DFT results

At the revPBE+D3 level, fluorite-type AuIn₂ shows a heat of formation of -0.16 eV atom⁻¹. Experiment gives AuIn2 (Fm-3m) a formation enthalpy of -18 kcal/mol (298.15 K).

At the r2SCAN+D3 level, LiMgVO₄ (Cmcm) shows an a of 5.597 Å, a b of 8.533 Å and a cell parameter along the c axis of 6.183 Å. Measurements on LiMgVO4 (Cmcm) find a = 5.628, b = 8.612, c = 6.238 Å (293 K, diffraction, on the paper's own axes).

At the r2SCAN0 level, c-boron arsenide shows a mean atomic volume of 13.5 Å³ per atom. Experiment gives it a volume of 13.63 Å³/atom (diffraction).

At the BEEF-vdW level, cubic perovskite BTO shows an orientation-averaged shear modulus G of 106 GPa, an E (polycrystalline average) of 259 GPa, a Poisson's ratio (polycrystalline average) of 0.227, a single-crystal elastic constant C11 of 273 GPa, a single-crystal elastic constant C12 of 101 GPa and a single-crystal elastic constant C13 of 101 GPa. When it is measured, the Young's modulus is 120 GPa (cubic, ceramic, above Tc), the C11 is 214 GPa (cubic) and the C12 is 140 GPa (cubic). When BaTiO3 (tetragonal, P4mm) is measured, the shear modulus is 67 GPa (polycrystal, 293 K, isotropic average from single-crystal data) and the Poisson's ratio is 0.332 (293 K, polycrystal average from single-crystal data).

According to GGA-PBE, trirutile zinc tantalate has a static relative permittivity of 46.5. As measured, ZnTa2O6 (Pbcn) has a static permittivity of 38 (ceramic, 298 K).

According to PBE0, K2Mo2O7 (P-1) has a static relative permittivity of 11.2. In experiments on it, the static permittivity is 7.5 (triclinic, ceramic, microwave frequency, sintered at 460 °C).

At the revTPSS level, rock salt barium telluride (Fm3̄m) shows a mean atomic volume of 43.6 Å³ per atom. When BaTe (Fm-3m) is measured, the volume is 42.62 Å³/atom (diffraction).

At the HSEsol level, langasite-type CTGS shows a bulk modulus of 115 GPa.

At the r2SCAN+D3 level, InVO4 (Cmcm) shows a single-crystal elastic constant C33 of 154 GPa, a single-crystal elastic constant C44 of 49.4 GPa and a single-crystal elastic constant C66 of 36.4 GPa.

According to r2SCAN-L, orthorhombic barium iodide (Pnma) has a mean atomic volume of 42.7 Å³ per atom. When it is measured, the volume is 42.18 Å³/atom (diffraction).

According to HSE, orthorhombic CsPbBr3 (Pnma) has a theoretical energy band gap of 2.75 eV.

At the BLYP level, rock salt yttrium antimonide (Fm3̄m) shows a bulk modulus of 55 GPa. Measurements on it find a bulk modulus of 58 GPa (synchrotron powder X-ray diffraction under pressure).

At the B3LYP level, AgPd(IO3)3 (P-1) (remark: it relaxed far from the starting structure) shows a mean atomic volume of 18.3 Å³ per atom. Experimentally, AgPd(IO3)3 (P-1) has a volume of 15.61 Å³/atom (173 K, diffraction).

According to vdW-DF-cx, TbIG (terbium iron garnet) has a mean atomic volume of 11.7 Å³ per atom. Experiment gives it a volume of 12.02 Å³/atom (diffraction).

According to optB86b-vdW, spinel tin nitride has a mean atomic volume of 13.4 Å³ per atom.

According to GGA-PBEsol, Na2Ti3O7 (P21/m) has a heat of formation of -2.84 eV atom⁻¹. Experimentally, it has a formation enthalpy of -3489.5 kJ/mol, or -3.0138 eV/atom (298 K).

At the HSE level, α-ThSi2-type LaSi2 (I41/amd) shows a heat of formation of -0.70 eV atom⁻¹. In experiments on it, the formation enthalpy is -44.4 kcal/mol, or -0.642 eV/atom (298 K).

At the r2SCANh level, Mn₄Nb₂O₉ (P3̄c1) shows a mean atomic volume of 11.5 Å³ per atom. Experiment gives Mn4Nb2O9 (P-3c1) a volume of 11.74 Å³/atom (diffraction).

At the r2SCAN+rVV10 level, EuCdGeSe₄ (Ama2) shows a theoretical energy band gap of 0.16 eV. In experiments on it, the band gap is 2.25 eV.

According to GGA-PBE, Th₃Si₂ (P4/mbm) has a total magnetic moment per atom of 0.00 μB/atom.

According to vdW-DF2, YNiSi₃ (Cmmm) has an a of 4.037 Å, a b of 21.297 Å and a cell parameter along the c axis of 4.080 Å. As measured, YNiSi3 (Cmmm) has a = 3.93, b = 21.021, c = 3.96 Å (single crystal, single-crystal X-ray diffraction, on the paper's own axes).

According to LAK, osmium digermanide (C2/m) has a mean atomic volume of 16.1 Å³ per atom.

At the RPA level, L21 Co₂VGa (r2SCAN-optimized structure) (remark: from ferromagnetic hcp Co) shows a heat of formation of -0.27 eV atom⁻¹. When Co2VGa (Fm-3m) is measured, the formation enthalpy is -113.6 kJ/mol (powder, 298 K, high-temperature direct synthesis calorimetry).

According to optB88-vdW, ScOs2 (P63/mmc) has a mean atomic volume of 16.7 Å³ per atom.